Computed values

crystal & space group & method & longitudinal sound velocity v$_l$ (polycrystalline average) [km s⁻¹] & S-wave velocity V$_S$ of the polycrystalline aggregate [km s⁻¹] & Θ$_D$ (elastic) [K] & experimental value \\
\hline
Heusler alloy Ru$_2$TiGe & - & r²SCAN, from the elastic constants & 6.63 & 3.70 & 512 & Debye temperature = 487 K (polycrystal, calorimetric, low-temperature heat capacity) \\
La2BiO2 & Cmce & r²SCAN+rVV10, from the elastic constants & 3.75 & 2.14 & 244 & - \\
orthorhombic PtSiS & Pca2$_1$, No. 29 & r²SCAN, from the elastic constants & 5.66 & 3.24 & 419 & - \\
alpha-VO(SO4) & P4/n & r²SCAN+U, from the elastic constants & 5.85 & 3.70 & 520 & - \\
triclinic Ag$_2$TiO$_3$ & P$\bar{1}$, No. 2 & r²SCAN+U, from the elastic constants & 4.33 & 1.60 & 217 & - \\
tetragonal RbNbO$_3$ & P4mm, No. 99 & r²SCAN, from the elastic constants & 4.77 & 2.64 & 325 & - \\
LuVIr2Sb2 & I-42d & r²SCAN, from the elastic constants & 4.56 & 2.39 & 293 & - \\
β-KSiH$_3$ & Pnma, No. 62 & r²SCAN, from the elastic constants & 4.21 & 2.51 & 326 & - \\
CrB4O6N & F-43m & r²SCAN+U, from the elastic constants & 12.00 & 7.15 & 1185 & - \\
monoclinic Ag$_4$CdP$_{12}$ & P2$_1$/c, No. 14 & r²SCAN, from the elastic constants & 4.85 & 2.53 & 307 & - \\
trigonal Mg$_3$Zn$_3$Mn$_2$Mo$_7$ON$_{14}$ & P3m1, No. 156 & r²SCAN, from the elastic constants & 7.92 & 4.43 & 679 & - \\
orthorhombic CsRbCdSnTe$_4$ & Fdd2, No. 43 & r²SCAN+rVV10, from the elastic constants & 2.08 & 1.06 & 101 & - \\